A nanosheet of WSTe (#164) (1 layer) was studied in GGA-PBE (remark: doubtful), where its electron affinity χ equals 4.4 eV.
Within GGA-PBEsol, Be2TeSe (P-4m2) is found to have a mass per unit volume of 4.793 g/cm³, an average nearest-neighbor distance ⟨d$_{NN}$⟩ of 2.298 Å, a mean Te–neighbor distance (4 nearest neighbors) of 2.396 Å and a mean Se–neighbor distance (4 nearest neighbors) of 2.266 Å.
AgGa4 (Ccce) was studied in r²SCAN, where its volume per atom equals 18 A^3/atom.
Within GGA-PBEsol, thallium gallium telluride (101) (#140) (10.5 Å film) is found to have an average nearest-neighbor distance ⟨d$_{NN}$⟩ of 2.755 Å, an extent of the slab's atomic coordinates along the surface normal of 8.910 Å and a smallest interatomic separation of 2.482 Å.
Within DFT-LDA, Hg$_2$AsI (#160) is found to have an average DOS within approximately ±0.2 eV of the Fermi level of 0.097 states/eV per atom.
β1-NiZn was studied in GGA-PBE, where its volume per atom equals 12 A^3/atom. Experimentally, it has a volume of 12.19 Å³/atom (diffraction).
Ga$_3$Al$_5$Sb$_2$As$_6$ (#8) was studied in PET-OMat-S+D3(BJ) (machine-learned potential), where its polycrystalline P-wave velocity equals 5.073 km/s, its aggregate shear-wave velocity V$_S$ equals 2.876 km/s and its Debye characteristic temperature from elastic data equals 328.9 K.
Neutral interstitial H in Ti$_5$Ge$_3$ (#193) (32-atom cell, Ti-rich) was studied in GGA-PBEsol, where its E$_{form}$ equals -0.7 eV.
Hf substituting for Nb (site 1 of 2) in Ta$_2$Nb$_2$AsP$_3$ (#5) (12.5% Hf) was studied in GGA-PBE, where its a-axis length equals 4.781 Å, its unit-cell edge length b equals 11.54 Å, its unit cell dimension c equals 4.782 Å, its average bond length at the dopant site (6 nearest neighbors) equals 2.610 Å and its volume change per atom equals 0.812 %.
Within GGA-PBEsol, eta2-AlCu is found to have an average DOS within approximately ±0.2 eV of the Fermi level of 0.202 states/eV per atom.
Within vdW-DF2, a neutral Hf-on-Ti antisite in HfTiO4 (Pmn21) (24-atom cell, from the pure elements) is found to have an E$_{form}$ of -1.2 eV.
cubic CsO$_4$Cl (001) (#216) (8.1 Å film) was studied in revTPSS (remark: doubtful: it includes the strain energy of another functional's geometry), where its E$_{surf}$ equals 0.0 J/m2.
wurtzite cadmium(II) oxide was studied in PBE+D3(BJ) (remark: doubtful: it includes the strain energy of another functional's geometry), where its ΔH$_f$ equals -1.0 eV/atom. In experiments on CdO (cubic, Fm-3m), the formation enthalpy is -60.86 kcal/mol, or -1.32 eV/atom (298 K).
InSn (P4/mmm) was studied in DFT-LDA, where its average DOS within approximately ±0.2 eV of the Fermi level equals 0.488 states/eV per atom and its average Fermi velocity equals 11.11 10⁵ m/s.
RuCoNiGe$_6$ (11$\bar{2}$0) (#156) (8.1 Å film) was studied in r²SCAN, where its vacuum work function equals 4.7 eV.
The (110) surface of AlSb (F-43m) (8.7 Å film) was studied in HSE06@PBE, where its VBM depth below vacuum equals 5.2 eV. In experiments on it, the ionisation energy is 5.22 eV (single crystal, (110) face, 2e+17 carriers per cm³, 300 K, p-type, photoemission threshold).
Within DFT-LDA, TiBrCl (100) (#129) (8.8 Å film) is found to have a vacuum work function of 4.5 eV.
A neutral Ta-on-Nb antisite defect in Ta$_2$NbC$_3$ (#164) (24-atom cell, from the pure elements) was studied in LAK (remark: doubtful: it includes the strain energy of another functional's geometry), where its E$_{form}$ equals -0.1 eV.
platinum(IV) sulfide (111) (#205) (10.1 Å film) was studied in GGA-PBE, where its electron affinity χ equals 5.9 eV.
Within r²SCAN, LaLu$_5$Al$_2$O$_{12}$ (#8) is found to have a mean Al–neighbor distance (4 nearest neighbors) of 1.773 Å.
Within GGA-PBEsol, Zn$_2$STe (11$\bar{2}$0) (#160) (6.1 Å film) is found to have an E$_{surf}$ of 0.3 J/m2.
Within GGA-PBEsol, HfTi$_2$GeO$_8$ (#6) is found to have a mean Ti–neighbor distance (5 nearest neighbors) of 1.901 Å and a mean Ge–neighbor distance (5 nearest neighbors) of 1.853 Å.
Within MACE-MPA-0 (machine-learned potential), Bi substituting for Ge in GeSi2O6 (C2) (1 in 4) is found to have an energy of substitution of 3.2 eV.
La$_3$Ni$_2$B$_2$N$_3$ (100) (#139) (7.4 Å film) was studied in GGA-PBEsol, where its average DOS within approximately ±0.2 eV of the Fermi level equals 0.470 states/eV per atom.